Computed values

Task: estimate the DFT (PBE) result for LaGdCu7 in Cmc21.
Answer: mass per unit volume 8.38 g/cc, energy above the convex hull of competing phases 41 meV/atom, cohesive energy of the solid 3.78 eV/atom and electronic DOS g(E_F) 0.59 per eV per atom

Task: estimate the r2SCAN meta-GGA result for Li5MgZnN3 in R3m.
Answer: volume per atom 9.3 Å³ per atom

Q: What does r2SCAN+U give for Mg₂MoO₄ in Cmmm, orthorhombic?
A: The volume per atom is 11.3 Å³ per atom.

Q: What does r2SCAN meta-GGA give for Li₃Ni₂CoO₆ in C2, monoclinic?
A: The mass per unit volume is 4.95 g/cc, the energy above the convex hull of competing phases is 1 meV/atom and the cohesive energy of the solid is 4.60 eV/atom.

Task: estimate the r2SCAN+rVV10 result for RbOH (rubidium hydroxide) in Amm2, orthorhombic.
Answer: volume per atom 15.7 Å³ per atom

Q: What does r2SCAN meta-GGA give for Pt2VGa in I4/mmm?
A: The mass per unit volume is 14.52 g/cc, the energy above the convex hull of competing phases is 30 meV/atom, the cohesive energy of the solid is 5.38 eV/atom and the electronic DOS g(E_F) is 0.13 per eV per atom.

Q: What does r2SCAN+rVV10 give for ordered Cs₀.₂₅Li₀.₇₅Cl in I4̄m2, tetragonal?
A: The formation energy from the elements is -2.15 eV/atom.

Task: estimate the r2SCAN meta-GGA result for SrBe₂(PO₄)₂ in P321, trigonal.
Answer: volume per atom 11.9 Å³ per atom

Task: estimate the r2SCAN meta-GGA result for Ag2LaAlS4 in I-42m.
Answer: mass per unit volume 4.90 g/cc, energy above the convex hull of competing phases 62 meV/atom and cohesive energy of the solid 4.35 eV/atom

Q: What does r2SCAN meta-GGA give for Ti₂TaZnC₂ in P6₃/mmc, hexagonal?
A: The formation energy from the elements is -0.72 eV/atom.

Q: What does r2SCANh give for Ra₂HgWO₆ in Fm3̄m, cubic?
A: The formation energy from the elements is -2.33 eV/atom.

Q: What does the RPA on the volume (on PBEsol's orbitals) give for Li3AuO3 in P42/mnm?
A: The V_RPA is 10.66 Å³ per atom.
Experimentally, Li3AuO3 (P42/mnm) has a volume of 10.60 Å³/atom (diffraction).